Computed values

GGA-PBEsol gives stishovite (SiO₂) (-1.2% strain applied along the [110] axis) a mean transverse normal strain of 0.128 %.

rVV10 predicts that bcc Fe [Im3̄m] has a volume per atom of 11.4 Å³ per atom. Experiment gives it a volume of 11.76 Å³/atom (298 K, diffraction).

rev-vdW-DF2 gives tetragonal ordered In₀.₅Ga₀.₅S [I4/mcm] (P4/ncc before relaxation) a crystal density of 4.474 g/cm^3, an average nearest-neighbour interatomic distance of 2.469 Å, a cell parameter a of 7.870 Å, a cell parameter along the c axis of 5.961 Å and a minimum distance from Ga to any other atom of 2.304 Å.

r²SCAN predicts that a two-dimensional (2D) nanosheet of Bi₂SSe₂ has an electron affinity χ of 5.07 eV.

DFT-LDA predicts that tetragonal HgZn₂PBi [P4mm] (remark: doubtful) has a density of states within about 0.2 eV of the Fermi energy of 0.302 states/eV per atom.

DFT-LDA predicts that tetragonal ordered Mg₀.₅Zn₀.₅O [P4̄m2] (+4.5% [100]/[001] shear strain) has an E_strained − E_unstrained of 4.898 meV/atom and a shear component of the stress tensor of 3.030 GPa.

GGA-PBEsol gives hexagonal PdSe [P6₃/mmc] (under uniaxial strain of +2% in the [0001] direction, other dimensions fixed) a ⟨vF⟩ of 4.268 10⁵ m/s, an E_strained − E_unstrained of 3.883 meV/atom and a uniaxial normal stress (compression negative) of 3.248 GPa.

r²SCAN gives β-Ti3Au [Pm-3n] (+1% biaxial strain in the (001) plane) a crystal density of 8.478 g/cm^3, an average nearest-neighbour interatomic distance of 2.621 Å, a shortest Ti–neighbor distance in the first coordination shell of 2.527 Å, a longest Ti–neighbour distance in the first coordination sphere of 3.140 Å and a strain along the (001) plane normal of -0.650 %.

PET-OMAD-S (machine-learned potential) predicts that HfTaMo2 [P4/mmm] has a volume per atom of 17.0 Å³ per atom.

GGA-PBEsol gives orthorhombic Hg₂ZnSe₂Te [Immm] a volume per atom of 22.7 Å³ per atom.

r²SCAN gives monoclinic TaNbO₅ [C2/m] (-1.2% strain applied along the [010] axis) a volume per atom of 13.7 Å³ per atom.

LDA (VWN) predicts that TaTiNb2Cu4 [P4mm] (at 16 GPa) has a density of states within about 0.2 eV of the Fermi energy of 0.810 states/eV per atom.

GGA-PBE gives hexagonal K₅NaSe₃ [P6̄2m] a volume per atom of 37.7 Å³ per atom.

GGA-PBEsol predicts that tetragonal Sr₂RuSnO₆ [I4/m] (pressurized to 2.5 GPa) has a magnetic moment per atom of 0.20 μB per atom.

PBE+U predicts that tetragonal Sr₂FeTl₂O₆ [I4/mmm] has a cell parameter a of 3.883 Å and a cell parameter along the c axis of 22.08 Å.

optB88-vdW gives orthorhombic NiWO₄ [Cmmm] ((010)-layered antiferromagnetic order) a magnetic moment per atom of 0.00 μB per atom.

GGA-PBEsol gives monoclinic Ag₂ZnC₄N₄S₄ [C2/c] (-1.5% strain applied along the [100] axis) (remark: doubtful) a hole eff. mass (directional harmonic avg.) of 2.857 m₀.

SevenNet-0 (machine-learned potential) gives AgEuHfWO6 [F-43m] a lowest zone-centre optic mode frequency (negative when imaginary) of -170.8 cm⁻¹.

GGA-PBEsol predicts that rhombohedral ZnSnO₃ [R32] has a bulk modulus B of 171 GPa.

PET-OMAD-S (machine-learned potential) predicts that trigonal ordered In₀.₅Ga₀.₅Sb [P3m1] has a lowest zone-centre optic mode frequency (negative when imaginary) of 34.09 cm⁻¹.

GGA-PBEsol predicts that cubic Ag₄NBr [P4̄3m] (remark: doubtful) has a hole eff. mass (directional harmonic avg.) of 0.960 m₀.

GGA-PBEsol gives tetragonal Au₂CdSiSe₄ [I4̄] a formation energy from the elements of -0.20 eV per atom.

r²SCAN predicts that AuHg [P63/mmc] has a density of states within about 0.2 eV of the Fermi energy of 0.226 states/eV per atom and a ⟨vF⟩ of 12.14 10⁵ m/s.

PET-OMat-S (machine-learned potential) predicts that tetragonal TlGaBi₂ [P4/mmm] (-1.6% strain applied along the [100] axis) has an E_strained − E_unstrained of 0.815 meV/atom and a uniaxial normal stress (compression negative) of -0.533 GPa.

GFN1-xTB (tight binding) predicts that rhombohedral B₂NP [R3m] ((0001) biaxial strain, ε∥ = +3%, ε⊥ = 0) has an E_strained − E_unstrained of 24.51 meV/atom and an average of the two in-plane principal stresses (tension taken as positive) of 14.21 GPa.

DFT-LDA gives orthorhombic ordered Sb₂Se₁.₅Te₁.₅ [Pmn2₁] (remark: doubtful: the gap is so narrow that the bands may be inverted) a me* of 0.16 m₀.

r²SCAN+D3(BJ) gives orthorhombic CuO₂ [Cmcm] (pressurized to 5 GPa) a cell parameter a of 2.850 Å, a cell parameter along the b axis of 9.418 Å, a cell parameter along the c axis of 3.931 Å, a crystal density of 6.015 g/cm^3, an average nearest-neighbour interatomic distance of 1.904 Å and a shortest Cu–neighbor distance in the first coordination shell of 1.896 Å.

MACE-MPA-0+D3(BJ) (machine-learned potential) gives Y2GeSiO7 [Cm] (+2% uniaxial strain along [001]) a volume per atom of 13.8 Å³ per atom.

PET-OMAD-S (machine-learned potential) gives GePbCSn [R3m] a volume per atom of 22.2 Å³ per atom.

GGA-PBE gives tetragonal Pb₂ZrSnO₆ [P4/mmm] (remark: doubtful) a hole eff. mass (directional harmonic avg.) of 1.735 m₀.

DFT-LDA predicts that orthorhombic ordered InP₀.₂₅As₀.₇₅ [Fmm2] has a volume per atom of 26.5 Å³ per atom.

GGA-PBEsol gives tetragonal NiAg₂ [I4/mmm] a computed band gap of 0.00 eV.